{"compound": "C6H3Cl3", "space_group": "C2/c", "system": "-2.4% biaxial strain in the (001) plane", "method": "HSE06+D3", "calculated smallest direct gap [eV]": 4.882, "energy relative to the unstrained structure [meV atom⁻¹]": 0.765, "half-trace of the in-plane stress tensor (compression negative) [GPa]": -0.374}
{"compound": "Al7P6Sb", "space_group": "Cm", "system": "P = 1 GPa", "method": "DFT-HSE06", "calculated smallest direct gap [eV]": 1.169}
{"compound": "BaSr2Lu2O6", "space_group": "I4/mmm", "method": "CAM-B3LYP+SOC", "calculated smallest direct gap [eV]": 6.994}
{"compound": "AgGeSeF", "space_group": "P4/nmm", "method": "TM", "remark": "doubtful: the cell isn't fully relaxed", "calculated smallest direct gap [eV]": 1.425}
{"compound": "NaIn2GaI4", "space_group": "P2/m", "method": "MN15", "calculated smallest direct gap [eV]": 2.721}
{"compound": "scheelite-type yttrium orthovanadate", "system": "-2.4% biaxial strain parallel to (100)", "lab value": "unstrained YVO4 (zircon, I41/amd): band gap 3.8 eV (single crystal, optical absorption and reflectance)", "method": "WC", "calculated smallest direct gap [eV]": 2.797}
{"compound": "K2NaTa3O9", "space_group": "P-3m1", "system": "-0.8% biaxial strain parallel to (0001)", "method": "vdW-DF", "calculated smallest direct gap [eV]": 2.449}
{"compound": "NaCa2Fe2N3", "space_group": "Cc", "method": "DFT-HSE06", "calculated smallest direct gap [eV]": 1.869, "highest spin moment of any atom [μB]": 3.025}
{"compound": "C2H12N12O4", "space_group": "C2/c", "system": "P = 3 GPa", "method": "HSE06+D3", "calculated smallest direct gap [eV]": 3.269}
{"compound": "InAl5As3Sb3", "space_group": "P3m1", "method": "DFT-HSE06", "calculated smallest direct gap [eV]": 1.041, "mh* (harmonic average over directions) [m_e]": 0.240}
{"compound": "kesterite Cu2ZnSiS4", "space_group": "I-4", "lab value": "Cu2ZnSiS4 (wurtz-stannite, Pmn21): smallest direct gap 3.39 eV (single crystal, E perpendicular to c, extrapolated to 0 K, piezoreflectance)", "method": "WC", "calculated smallest direct gap [eV]": 1.799}
{"compound": "YBiCu2Te4", "space_group": "P2/m", "method": "mBJ", "calculated smallest direct gap [eV]": 1.403}
{"compound": "SnBi2ZrO6", "space_group": "R3", "system": "shear strain of +3% between the [0001] and [1-100] directions", "method": "DFT-HSE06", "calculated smallest direct gap [eV]": 3.031, "energy relative to the unstrained structure [meV atom⁻¹]": -0.523, "shearing stress [GPa]": -0.099}
{"compound": "R-phase bismuth ferrite", "system": "shear strain of +5.4% between the [0001] and [11-20] directions", "lab value": "unstrained BiFeO3 (rhombohedrally distorted perovskite, R3c): ordered moment 4.11 μB (single crystal, for Fe)", "method": "LC-ωPBE", "calculated smallest direct gap [eV]": 8.606, "highest spin moment of any atom [μB]": 4.066}
{"compound": "Pb3SeTe2", "space_group": "P-3m1", "method": "GW (G₀W₀@HSE06)", "calculated smallest direct gap [eV]": 1.129}
{"compound": "In4Al2NAs5", "space_group": "P3m1", "system": "P = 1.5 GPa", "method": "revM06", "calculated smallest direct gap [eV]": 1.309}
{"compound": "In5AlP6", "space_group": "Pm", "method": "DFT-HSE06", "calculated smallest direct gap [eV]": 1.750}
{"compound": "CdPb4S5", "space_group": "I4/mmm", "method": "DFT-HSE06", "calculated smallest direct gap [eV]": 1.389, "mh* (harmonic average over directions) [m_e]": 0.246}
{"compound": "PdS2Br6", "space_group": "P-1", "system": "P = 2 GPa", "method": "DFT-HSE06", "calculated smallest direct gap [eV]": 1.998}
{"compound": "ordered PbSe0.5Te0.5", "system": "2D slab", "method": "rMS-RPBEl", "calculated smallest direct gap [eV]": 1.045}
{"compound": "ordered Cd0.25Hg0.75Se", "space_group": "R3m", "method": "PBE0", "calculated smallest direct gap [eV]": 0.526}
{"compound": "C10Br8N2", "space_group": "P21/c", "method": "vdW-DF3-opt1", "calculated smallest direct gap [eV]": 2.247}
{"compound": "Rb2Hg3Pb2S8", "space_group": "P-1", "method": "MS0", "calculated smallest direct gap [eV]": 1.443}
{"compound": "ordered Sn0.1Ge0.3Si0.6", "space_group": "Imm2", "system": "shear strain of +0.75% between the [001] and [010] directions", "method": "DFT-HSE06", "calculated smallest direct gap [eV]": 0.709, "energy relative to the unstrained structure [meV atom⁻¹]": 0.252, "shearing stress [GPa]": 0.523}